Computed values

compound	space group	case	functional	remark	result	experiment
Y-Ti-Mo-Ir compound YTiMoIr2	I-4m2	-	PET-OMat-S (machine-learned potential)	-	lowest zone-centre optic mode frequency (negative when imaginary) 102.6 cm^-1	-
Ga4TeSeS2	Cm	+2% isotropic strain within the (100) plane	PET-OMAD-S+D3(BJ) (machine-learned potential)	-	lowest zone-centre optic mode frequency (negative when imaginary) 54.83 cm^-1	-
Sc-Fe-Au compound ScFe4Au	F-43m	-	HSE06	-	total magnetic moment per atom 1.74 μB per atom	-
CdSb2 (cadmium antimonide)	I4122	+1.5% isotropic strain within the (110) plane	r²SCAN	without LO-TO splitting	highest Γ-point phonon frequency 175 cm^-1	-
Hf2ZrRuN4 (hafnium zirconium ruthenium nitride)	P-6m2	-	AM05	-	density of electronic states g(E) within roughly 0.2 eV on either side of the Fermi level 0.561 states/eV per atom	-
SrPb5S6 (strontium lead sulfide)	C2/m	-	PET-OMat-S (machine-learned potential)	-	polycrystalline shear modulus in the Voigt-Reuss-Hill approximation 26.90 GPa; polycrystalline Young's modulus (Hill) 68.63 GPa; Hill-averaged Poisson ratio 0.276; longitudinal wave velocity of the polycrystalline aggregate 3.605 km s⁻¹; speed of sound (shear waves, polycrystal) 2.007 km s⁻¹; Debye characteristic temperature from elastic data 221.1 K	-
Pb2AlTaO6	Pmm2	-	HISS	doubtful	electron band mass 0.51 m_e	-
SrNi2Al	R-3m	-	HSE12	-	computed E_g 0.00 eV	-
stannite CuZn2GaSe4	I-42m	-	evGW0@r2SCAN	-	computed minimum direct energy gap 1.579 eV	-
Mo-Al compound MoAl7	P2/m	-	EAM (force field)	without LO-TO splitting	highest Γ-point phonon frequency 296 cm^-1	-
BiGaO3 (bismuth gallium oxide)	Pcca	+2.4% strain along [001], no Poisson relaxation	GGA-PBEsol	-	strain energy per atom 2.430 meV atom⁻¹; σ_uniaxial (tensile > 0) 2.298 GPa	-
L10 VIr	P4/mmm	+0.5% isotropic strain within the (100) plane	r²SCAN	-	atomic volume 13.7 Å^3/atom	unstrained VIr (P4/mmm): volume 14.00 Å³/atom (diffraction)